First-principles data

Calculations on the neutral point defect Li(i) in trigonal Hf2O6Th (space group P-31m) (27-atom supercell, referenced to the pure elements) with PBEsol yield a formation energy of 0.61 eV.
Calculations on a (11-20)-oriented surface of trigonal ordered Zn0.5Hg0.5S0.5Te0.5 (space group P3m1) (8.6 Å thick layer) with PBEsol+D3 yield an electron affinity of 4.37 eV.
Calculations on trigonal lithium hexafluorostannate (space group P-31m) with RPBE yield a volume of 12.3 Å³ per atom.
With HSE06@PBE, we obtain for a (11-20)-oriented surface of trigonal ordered Ga0.75Al0.25N (space group P3m1) (4.7 Å thick layer) a computed smallest direct gap of 2.674 eV. In experiments on Ga0.75Al0.25N (alloy, P63mc), the band gap is 3.95 eV (film, 106 nm, 300 K, spectroscopic ellipsometry).